Calculated properties

Calculations on C6H18Cr2N12 (space group R-3) (at a pressure of 4 GPa) with optB86b-vdW yield a magnetic moment of 0.16 μB/atom.
Calculations on TiRuAs (titanium ruthenium arsenide) (space group P-62m) with DFT (PBEsol) yield a formation energy per atom of -0.74 eV atom⁻¹.
With r2SCAN+D3(BJ), we obtain for C3H6N8 (space group P-1) (at a pressure of 1 GPa) a calculated smallest direct gap of 4.322 eV.
With DFT (PBEsol), we obtain for Ag2SSiTe3Zn (space group P1) a mean atomic volume of 26.5 A^3/atom.
With DFT (PBEsol), we obtain for InSb4Te7 (space group P-3m1) a near-Fermi-level density of states (DOS, window half-width ≈ 0.4 eV) of 0.260 states/eV per atom.
With r2SCAN+rVV10, we obtain for Al2Ge2H12N2 (space group P21/c) a mean atomic volume of 12.2 A^3/atom.
With HSE06 hybrid DFT, we obtain for Ta5WMo4 intermetallic (space group P4/mmm) a formation energy per atom of -0.18 eV atom⁻¹.
Calculations on TaTiRu2 intermetallic (space group Pmma) with r2SCAN meta-GGA yield a lattice parameter along the a axis of 4.418 Å, a unit-cell edge length b of 4.409 Å, a lattice parameter c of 6.319 Å, a mass per unit volume of 11.62 g/cc, a mean NN distance of 2.586 Å and a minimum first-shell distance around Ta of 2.594 Å.
With PET-OMAD-S+D3(BJ) (machine-learned potential), we obtain for C2H7N3O2 (space group P-1) (at 4 GPa) a lowest optical phonon frequency at Γ (imaginary shown as negative) of 79.28 1/cm.
Calculations on Co2WSi3 (cobalt tungsten silicide) (space group P-4m2) (under biaxial strain of +1.6% in the (001) plane, other dimensions fixed) with SOGGA yield a strain energy E_s of 10.24 meV atom⁻¹ and a mean biaxial stress (tension positive) of 7.574 GPa.
With PET-OMat-S (machine-learned potential), we obtain for SrNbB4 (strontium niobium boride) (space group P6/mmm) a lowest optical phonon frequency at Γ (imaginary shown as negative) of 151.8 1/cm.
Calculations on ilmenite-type CaO3Sn (shear strain of +0.75% between the [1-100] and [11-20] directions) with HSE06 hybrid DFT yield a calculated E_g of 4.73 eV. As measured, unstrained CaO3Sn (R-3) has a band gap of 4.4 eV (powder, optical absorption).
With HSE06+D3(BJ), we obtain for BiO4P4Sb3 (space group P1) a calculated smallest direct gap of 1.091 eV.
Calculations on CdZnTe2 (space group R3m) with DFT (PBEsol) yield a lattice parameter along the a axis of 4.421 Å, a lattice parameter c of 21.80 Å, a mass per unit volume of 5.845 g/cc, a mean NN distance of 2.670 Å, a minimum first-shell distance around Cd of 2.764 Å and a maximum distance from Cd to its first-shell neighbors of 2.789 Å.
With r2SCAN meta-GGA, we obtain for TaP (tantalum phosphide) (space group I41md) (uniaxially strained by +2% along [001], zero transverse strain) a calculated E_g of 0.00 eV. In the lab, unstrained TaP (I41md) shows a band gap of 0 eV (metallic, no gap).
Calculations on Na2MnSnTe4 (sodium manganese tin telluride) (space group P-4) with HSE06 hybrid DFT yield a calculated E_g of 1.52 eV.
With DFT (PBEsol), we obtain for Au9InSn2 intermetallic (space group P4/mmm) a near-Fermi-level density of states (DOS, window half-width ≈ 0.4 eV) of 0.348 states/eV per atom.
With r2SCAN+rVV10, we obtain for Ge5PbSe8 (space group C2/m) a mean atomic volume of 23.1 A^3/atom.
With DD-RSH-CAM, we obtain for Al3As3InP (space group Pmm2) (-0.8% uniaxial deformation along [001]) a calculated E_g of 1.99 eV.
Calculations on NbSSe5Sn2 (space group P3m1) with HSE06+D3(BJ) (remark: doubtful: it includes the strain energy of another functional's geometry) yield a formation energy per atom of -0.56 eV atom⁻¹.
With r2SCAN-L, we obtain for TiMo5Ge2 (titanium molybdenum germanide) (space group P-4m2) (at a pressure of 4 GPa) a near-Fermi-level density of states (DOS, window half-width ≈ 0.2 eV) of 0.467 states/eV per atom.
Calculations on UCu2Ge2 (uranium copper germanide) (space group P4/nmm) with r2SCAN meta-GGA (remark: doubtful: the cells may be in different spin or electronic states, so their differences needn't come from the stated change) yield a magnetic moment of 0.52 μB/atom. Experiment gives UCu2Ge2 (I4/mmm) a saturation moment per atom of 0.176 μB.
Calculations on Ir2PbB2 (iridium lead boride) (space group I4/mmm) with MN12-SX (remark: doubtful) yield a near-Fermi-level density of states (DOS, window half-width ≈ 0.2 eV) of 0.380 states/eV per atom.
With HSE06 hybrid DFT, we obtain for Cu2MnSbS4 (space group Fmm2) (spins parallel) a magnetic moment of 0.53 μB/atom.
With HSE06 hybrid DFT, we obtain for BIrO3 (space group R-3c) a mean atomic volume of 9.2 A^3/atom.
With HSE06 hybrid DFT, we obtain for Ti2MnRh2AuGa2 (space group P-4m2) an elastic modulus C33 of 253.7 GPa, an elastic modulus C44 of 112.0 GPa, a Poisson's ratio (Hill) of 0.333, a speed of sound (longitudinal, polycrystalline) of 5.412 km/s, a S-wave velocity of the polycrystalline material of 2.707 km/s and a Debye temperature from elastic constants of 374.0 K.
With HSEsol, we obtain for MgPt2Ni intermetallic (space group P4/mmm) (FM) a near-Fermi-level density of states (DOS, window half-width ≈ 0.4 eV) of 0.316 states/eV per atom, a spin polarisation of the electronic states near the Fermi level of -39.39 % and a highest spin moment of any atom of 1.227 Bohr magnetons.
With SCAN, we obtain for PdNiInSn intermetallic (space group P4mm) (uniaxially strained by -3.6% along [001], zero transverse strain) a near-Fermi-level density of states (DOS, window half-width ≈ 0.2 eV) of 0.358 states/eV per atom and an average v_F of 6.808 10⁵ m/s.
Calculations on Cu2K4PSb (space group Amm2) with DFT (PBEsol) yield a lowest optical phonon frequency at Γ (imaginary shown as negative) of 60.20 1/cm.
Calculations on C28H16N2 (space group C2/c) with HSE06+D3(BJ) yield a calculated E_g of 2.17 eV.
With HSE06+D3(BJ), we obtain for CS2 (space group P42/mnm) (at a pressure of 1.5 GPa) an average electron effective mass of 0.85 m₀.
Calculations on Hg2Mg3S4Se (space group I-4m2) with r2SCAN meta-GGA yield a Debye temperature from elastic constants of 225.7 K.